Rb2PbF2Cl2 in I4/mmm, tetragonal / PBEsol / cell volume per atom: 27 Å3/atom
Cd3Hg3S4Te2 in P3m1 / OFR2 / cell volume per atom: 28 Å3/atom
Be2Zr in P6/mmm, hexagonal / MS-B86bl / cell volume per atom: 14 Å3/atom
ordered Mg0.5Zn0.5O in R-3m, rhombohedral / HSE06 / cell volume per atom: 10 Å3/atom
Cu3In3SeS5 in P31m / PBEsol / cell volume per atom: 21 Å3/atom
Sr2AsCl in R-3m, rhombohedral / MACE-MPA-0 (machine-learned potential) / cell volume per atom: 32 Å3/atom
LiPbN in P63mc / r2SCAN / cell volume per atom: 17 Å3/atom
Sr2TaNbF14 in Pm, monoclinic, +1.5% (001) biaxial strain / r2SCAN / cell volume per atom: 13 Å3/atom
MgZnSnO4 in Imma / MACE-MPA-0+D3(BJ) (machine-learned potential) / cell volume per atom: 12 Å3/atom
La3Al in Pm-3m, cubic / LDA / cell volume per atom: 29 Å3/atom
Y2ScPt6Pd3 in C2/m, -1.5% biaxial strain in the (010) plane / PBEsol / cell volume per atom: 16 Å3/atom
β-Ga2O3 in C2/m, at 10 GPa / r2SCAN / cell volume per atom: 10 Å3/atom; vs observed: Ga2O3 (C2/m) at ambient pressure: volume = 10.44 Å³/atom (273 K, diffraction)
WS in I4_1md, tetragonal / r2SCAN / cell volume per atom: 14 Å3/atom
chalcopyrite ZnSnP2 / PBEsol / cell volume per atom: 22 Å3/atom
antiperovskite Ca3SnO in Pm-3m / CHGNet 0.3.0 (machine-learned potential) / cell volume per atom: 23 Å3/atom; vs observed: volume = 22.59 Å³/atom (diffraction)
In5As4Sb in R3m, +1.5% uniaxial strain along [11-20] / PET-MAD-S 1.6 (machine-learned potential) / cell volume per atom: 30 Å3/atom